Computed values

Formula  Symmetry  Case  Theory  Result  experiment
CuGd$_{3}$O$_{6}$  P$\bar{1}$  -  r2SCAN+U+rVV10  highest magnetic moment on any atom 6.85 Bohr magnetons; magnetization 0.00 T; energy by which FM order is favored over the best competing order -4 meV per magnetic atom  -
Sc$_{3}$AsTe$_{3}$  I4$_{1}$32  -  DFT-HSE06  computed energy band gap 0.0 eV  -
KIrSe2  P-3m1  -  DFT-HSE06  computed energy band gap 2.0 eV  -
D023 Pd$_{3}$Mn  I4/mmm  -  DFT-r2SCAN  V/N 15 A^3/atom  volume 14.83 Å³/atom (diffraction)
Fe$_{2}$BaH$_{6}$  P6/mmm  -  the RPA on a reaction (on r2SCAN's orbitals)  reaction energy for H$_{2}$ release in the random phase approximation -0.45 eV per molecule  -
BiIn$_{2}$Pt$_{9}$  P4/mmm  (001) surface plane  DFT-r2SCAN  work function 4.0 eV  -
Mn$_{4}$SiO$_{7}$TeCl$_{2}$  P2$_{1}$/m  -  r2SCAN+U+rVV10  highest magnetic moment on any atom 4.24 Bohr magnetons; magnetization 0.00 T; energy by which FM order is favored over the best competing order -25 meV per magnetic atom  -
KLi$_{2}$O$_{3}$H$_{3}$  P2$_{1}$/m  (001) surface plane  r2SCAN+rVV10  IP 5.2 eV  -
strontium hexaferrite (SrFe$_{12}$O$_{19}$)  -  -  r2SCAN+U  formation energy -1.8 eV per atom  -
K2MnSn3O8  R3m  -  DFT-HSE06  formation energy -1.7 eV per atom  -
tetragonal lithium manganese(III) oxide  I4$_{1}$/amd  -  DFT-r2SCAN  magnetization M 0.0 μB per atom  -
InRh$_{4}$As$_{3}$  Imm2  (100) surface plane  DFT-r2SCAN  work function 4.8 eV  -